{"compound": "CeCo4B4-type B4LuRh4", "observed": "band gap = 0 eV (a metal, no gap)", "method": "DFT-PBE", "calculated band gap [eV]": 0.0}
{"compound": "tetragonal CuF3Rb", "space_group": "#127", "method": "a test of r2SCAN+rVV10's magnetic order (no splitting calculated)", "mean altermagnetic splitting in HSE06 [eV]": 0.000}
{"compound": "Fr2TaOF5", "space_group": "Cm", "method": "DD-r2SCANH with spin-orbit coupling", "calculated band gap [eV]": 9.1}
{"compound": "Ag2MnO2", "space_group": "C2/m", "method": "hybrid DFT (HSE06)", "formation energy [eV per atom]": -1.0}
{"compound": "trigonal ordered Ga0.5Al0.5P", "space_group": "#156", "method": "r2SCANh", "formation energy [eV per atom]": -0.6}
{"compound": "tetragonal HSSc", "space_group": "#129", "method": "HSEsol", "net magnetic moment [μB per atom]": 0.0}
{"compound": "orthorhombic C3N2Si4Zn", "space_group": "#36", "method": "DFT (r2SCAN)", "shear modulus [GPa]": 159, "Young's modulus [GPa]": 385}
{"compound": "orthorhombic GaRu2Sc6", "space_group": "#71", "method": "DFT (r2SCAN)", "volume [Å³ per atom]": 20}
{"compound": "NiS3", "space_group": "P4/nmm", "method": "DFT-PBE", "net magnetic moment [μB per atom]": 0.0}
{"compound": "monoclinic F4PdRb", "space_group": "#15", "method": "DFT (r2SCAN)", "formation energy [eV per atom]": -2.1}
{"compound": "La5Ir2", "space_group": "C2/c", "method": "DFT-PBE", "density [g/cm³]": 8.34, "energy above competing phases [meV/atom]": -1, "cohesive energy [eV/atom]": 5.66, "states at Fermi level [per eV per atom]": 1.16}
{"compound": "triclinic F6H2KMn", "space_group": "#2", "method": "r2SCAN+rVV10", "remark": "the magnetic order is undecided", "net magnetic moment [μB per atom]": 0.4}